DFT results

Formula; Space group; Case; measured; Method; Remark; Result
Ga3Al2As2Sb3; I-4m2; -; -; hybrid DFT (HSE06); -; enthalpy of formation -0.34 eV/atom
Ga2Si2O7; C2/m; -; -; r2SCAN+D4; -; enthalpy of formation -2.58 eV/atom
HgBi2; P-3m1; (11-20) surface, 9.0 Å thin film; -; hybrid DFT (HSE06); doubtful: it includes the strain energy of another functional's geometry; surface energy γ 0.20 J/m²
InGaSe2; P-6m2; neutral In vacancy (next to 1 In and 3 Se), 48-atom cell; -; rVV10; -; computed energy of the lowest unoccupied state relative to the highest occupied state 0.000 eV
CaCo2P2; P4/nmm; (100) surface, 11.5 Å thin film; -; DFT-PBEsol; -; near-Fermi-level density of states (DOS, window half-width ≈ 0.2 eV) 0.630 states/eV per atom
Ti8C2N3; C2/m; (110) surface, 15.3 Å thin film; -; vdW-DF3-opt1; doubtful: it includes the strain energy of another functional's geometry; surface energy γ 2.71 J/m²
CoPt2Ni2Si4; P3m1; -; -; DFT-PBEsol; -; "elastic constant C33 247.3 GPa; elastic constant C44 4.56 GPa; Poisson's ratio from the Hill-averaged bulk and shear moduli 0.427"
Ca2Sc2Sb2P; I4/mmm; -; -; hybrid DFT (HSE06); -; near-Fermi-level density of states (DOS, window half-width ≈ 0.4 eV) 0.544 states/eV per atom
ordered PbS0.6Se0.4; C2/m; (110) surface, 8.0 Å thin film; -; HSEsol+SOC; -; computed VBM–CBM gap 1.13 eV
hexagonal Mn3Ge; -; Mg substitutional on Ge (Mg_{Ge}), 1/6 substitution; -; DFT-PBEsol; -; "near-Fermi-level density of states (DOS, window half-width ≈ 0.4 eV) 1.295 states/eV per atom; electron spin polarization in an energy window around EF 39.69 %; net μ_spin per cell 25.1 μB; largest local magnetic moment (spin contribution) 1.503 μB"
CaPd2Zn2; I4/mmm; (100) surface, 8.2 Å thin film; -; DFT (r2SCAN); -; WF 3.73 eV
CaRhP; P2_13; -; -; SevenNet-0 (machine-learned potential); -; lowest q = 0 optical phonon frequency ν_opt (minus sign if imaginary) 42.24 cm^-1
SbVO4; Cmc21; -; -; hybrid DFT (HSE06); -; computed VBM–CBM gap 2.62 eV
ordered Sn0.4Ge0.6Se0.2Te0.8; Imm2; (100) surface, 4.2 Å thin film; -; DFT-PBEsol; -; surface energy γ 0.25 J/m²
BaYZn2Ge2; -; (11-20) film, about 8 Å thick (on the ordered crystal's own axes), with Hg for the outermost Zn; -; DFT (LDA); -; WF 3.28 eV
wolframite-type MgMoO4; -; -; MgMoO4 (C2/m): optical gap 4.97 eV (the energy at which the edge's Urbach tails converge, from 100 to 500 K, by optical absorption, on a single crystal); mBJ; -; "computed width of the largest electronic gap close to EF 3.385 eV; computed energy of the lowest unoccupied state relative to the highest occupied state 3.385 eV"
Na2TaVSe4; P-6m2; -; -; hybrid DFT (HSE06); doubtful: the gap is so narrow that the bands may be crossed or inverted; computed Eg (direct) 0.020 eV
ordered W0.5Mo0.5SSe; P-6m2; vanadium substitutional on W (next to 6 S), 1/6 substitution; -; MS-B86bl; doubtful: it includes the strain energy of another functional's geometry; substitution energy -0.29 eV
VO3; C2/m; -; -; rVV10; -; largest local magnetic moment (spin contribution) 0.624 μB
SnGe6S3Te4; Cm; N substitutional on S (N_{S}) (next to 3 Ge), 1/6 substitution; -; SevenNet-l3i5 (machine-learned potential); -; substitution energy 1.42 eV
Cs2TaBr4I2; I4/mmm; -; -; TM; -; computed VBM–CBM gap 0.00 eV
HfPdAs; P-62m; (10-10) surface, 23.0 Å thin film; -; rev-vdW-DF2; -; WF 4.00 eV
La9Ga4; I4/m; (001) surface, 7.6 Å thin film; -; optB88-vdW; -; WF 3.14 eV
NaCaClBr2; Cmcm; Te substitutional on Br (Te_{Br}), 1/12 substitution; -; DFT-PBEsol; -; "net μ_spin per cell 1 μB; largest local magnetic moment (spin contribution) 0.571 μB"
Co5Se8; F-43m; (001) surface, 4.8 Å film; -; hybrid DFT (HSE06); -; WF 5.33 eV
SrCuF4; I4/mcm; neutral F vacancy, 24-atom cell; -; hybrid DFT (HSE06); -; "computed energy of the lowest unoccupied state relative to the highest occupied state 1.733 eV; net μ_spin per cell 3 μB; largest local magnetic moment (spin contribution) 0.826 μB"
NiBiSe; -; slab model of the (001) surface, approximately 9 Å thick; -; DFT-PBEsol; -; near-Fermi-level density of states (DOS, window half-width ≈ 0.2 eV) 0.513 states/eV per atom
CsVSSe2; P-1; (010) surface, 19.7 Å film; -; hybrid DFT (HSE06); doubtful: the cell may not be fully relaxed; IP 4.19 eV
Ti2TaB6; P6/mmm; C substituting for B, 1 in 18; -; r2SCAN+SOC; doubtful; substitution energy 2.13 eV
Ti8C4O3; C2/m; neutral native C interstitial (C_{i}), 30 atoms per supercell, pure elements as reference; -; DFT-PBEsol; -; ΔEf -1.56 eV
MnRhPtAl; F-43m; (110) surface, 4.3 Å thin film; -; WC; -; WF 4.75 eV
NaBa3Nb2O9; P-3m1; -; -; DFT (r2SCAN); -; near-Fermi-level density of states (DOS, window half-width ≈ 0.4 eV) 0.660 states/eV per atom